Formula	Space group	System	Functional	Remark	Result	expt.
tetragonal Rb2HgSnTe4	I-42m	-	r2SCAN+rVV10	-	heat of formation -0.70 eV/atom	-
BeCdGe2P4	I-4	-	Boltzmann equation in the hybrid HSE06	-	relative coherence contribution to the lattice thermal conductivity at room temperature (BTE, HSE06) 0.25 %; ratio of κL along the most conductive direction to that along the least conductive at room temperature (Boltzmann transport, HSE06) 1.17; lattice thermal conductivity along the least conductive direction at room temperature (BTE, HSE06) 19.49 W/(m K); HSE06 mean relative line width of the phonon modes at room temperature from the Peierls-Boltzmann equation 0.44 %; directionally averaged HSE06 κL at room temperature 21.75 W/(m K)	-
BeIn2S4	I-42m	-	r2SCAN+rVV10	-	volume 22.4 Å3/atom	-
cubic NaCaPt4	F-43m	-	r2SCAN	-	square root of the Fermi-surface average of v_F² 6.50 10⁵ m/s; plasma frequency along the a axis 4.41 eV; b-axis plasma energy ħω_p 4.41 eV; intraband plasma frequency for c-axis polarisation 4.41 eV	-
monoclinic Cr2TiS4	C2/m	-	r2SCAN	-	heat of formation -1.22 eV/atom	-
Mn2FeTaO6	R3	-	HSE06	-	computed energy gap 2.69 eV	-
tetragonal Mg2ZrSn	P4/mmm	-	r2SCAN, for the best-conducting or the mean polarisation	above a zero of ε1 at 1.19 eV that is too damped to count	lowest plasmon energy (best-conducting or mean polarization) 14.00 eV	-
monoclinic Ca4FeAl5Si6O24(OH)2	Pm	-	HSE06, on the structure from r2SCAN+U	-	optical dielectric constant 2.94	-
tetragonal Fe3Co7	P4/mmm	-	r2SCAN+rVV10	-	compression modulus 211 GPa	-
tetragonal Sr3Cr2O7	I4/mmm	-	r2SCAN+U with independent particles and r2SCAN+U's gap	-	polarization anisotropy of the absorption onset 0.06 eV; high-frequency dielectric constant ε∞ in the independent-particle approximation 7.11; optical absorption coefficient α at 589 nm 16.31 per μm	-
trigonal SrPdTeO6	P312	-	Boltzmann equation in r2SCAN	-	wave-like tunneling fraction of the lattice thermal conductivity at room temperature from the Boltzmann transport equation with r2SCAN 1.49 %; anisotropy factor κ_lat(max)/κ_lat(min) at room temperature from the BTE with the r2SCAN meta-GGA 2.61; r2SCAN BTE phonon thermal conductivity κph in the direction of poorest heat conduction at room temperature 4.77 W/(m K); mean ratio of phonon line width to phonon frequency at room temperature (DFT-BTE, r2SCAN) 0.75 %; isotropic average of the lattice thermal conductivity at room temperature at the r2SCAN level 9.91 W/(m K)	-
cubic ScW2	Fd-3m	-	r2SCAN	-	volume 18.4 Å3/atom	-
(11-22) trigonal Ni2Se3 surface	P-31c	-	r2SCAN+rVV10	-	E_surf 0.74 J/m^2	-
orthorhombic ZrTi2O	Cmmm	-	r2SCAN	-	compression modulus 152 GPa	-
rhombohedral Ga7Te10	R32	-	r2SCAN+rVV10	-	crystallographic density Dx 5.48 g/cc; energy above the convex hull of competing phases -2 meV/atom; cohesion energy 3.11 eV/atom	-
PdTe5	P2/m	-	r2SCAN+rVV10	-	heat of formation -0.14 eV/atom	-
Cd3In2Se6	R3	-	r2SCAN+rVV10	-	volume 28.8 Å3/atom	-
orthorhombic NaScCl4	Pbcn	-	HSE06	-	volume 26.4 Å3/atom	volume 25.52 Å³/atom (diffraction)
tetragonal CdGaAlS4	I-4	-	PBEsol, with the gap widened to HSE06's	-	ε∞ (scissor-corrected to the HSE06 gap) 4.8; static dielectric constant ε0 with a scissor correction to the HSE06 gap 8.1	-
(10-14) rhombohedral Li2SrMg2 surface	R-3m	-	r2SCAN	-	work function 2.94 eV	-
tetragonal AgAl3As2Se2	P-4m2	-	a thermal average over PBEsol's bands (fitted to HSE06's)	-	electron conductivity effective mass (HSE06) 0.188 m_e	-
monoclinic Ag2CuFeO4	P2/m	-	r2SCAN+U	without scattering by spins	r2SCAN+U phonon thermal conductivity in the a direction at room temperature from Boltzmann transport theory 17.05 W/(m K); b-axis lattice thermal conductivity κl at room temperature from Boltzmann transport theory at the r²SCAN+U level 17.45 W/(m K); r²SCAN+U Boltzmann transport lattice thermal conductivity κ_lat along [001] at room temperature 30.11 W/(m K); largest eigenvalue of κ_lat (r2SCAN+U, phonon BTE, T = 300 K) 31.14 W/(m K); r2SCAN+U BTE mean phonon thermal conductivity at room temperature neglecting phonon-isotope scattering 22.16 W/(m K)	-
rhombohedral ordered Sn0.25Si0.75Te	R3m	-	Boltzmann equation in r2SCAN+rVV10	-	wave-like tunneling fraction of the lattice thermal conductivity at room temperature from the Boltzmann transport equation with r2SCAN 8.67 %; κ_lat anisotropy (most conductive over least conductive direction) at room temperature in r2SCAN with a dispersion correction 1.16; minimum over directions of the lattice thermal conductivity (LTC) at room temperature using r²SCAN with a dispersion correction 2.08 W/(m K); mode-averaged phonon linewidth normalized by frequency at room temperature in r2SCAN with van der Waals corrections 3.5 %; orientation-averaged phonon thermal conductivity at room temperature from r²SCAN Boltzmann transport calculations 2.30 W/(m K)	-
spinel Y2CdTe4	Fd-3m	-	HSE06	-	computed smallest direct gap 0.70 eV; computed band-gap energy (incl. SOC) 0.38 eV	-
tetragonal AgCu2SbS4	I-42m	-	HSE06	-	computed smallest direct gap 0.71 eV	-
orthorhombic ordered Mg0.5Cd0.5Se	Pna21	temperature: 300	r2SCAN+rVV10	-	c-axis lattice thermal conductivity at room temperature from the Boltzmann transport equation with r2SCAN 4.73 W/(m K)	-
hexagonal zinc telluride (ZnTe)	P63mc	-	an optimally tuned hybrid (PBE-based)	-	tuned short-range Fock exchange fraction α 35.5 %; spread of the Wannier function used for tuning 3.70 Å²	-
Ag2CdSiS4	I-42m	-	HSE06	-	heat of formation -0.56 eV/atom	-
cubic lead scandium tantalum oxide	-	gap: G0W0	r2SCAN with the gap of G0W0@r2SCAN, with independent particles	-	largest principal refractive index in the long-wavelength limit 2.39; single-oscillator energy E0 7.3 eV	-
Ag2HgSiSe2S2	C2	-	HSE06	-	volume 24.2 Å3/atom	-
orthorhombic Cu2GeTe2S	Imm2	-	r2SCAN	-	heat of formation -0.17 eV/atom	-
hexagonal ordered W0.875Mo0.125Se2	P-6m2	-	r2SCAN+rVV10	-	heat of formation -0.63 eV/atom	-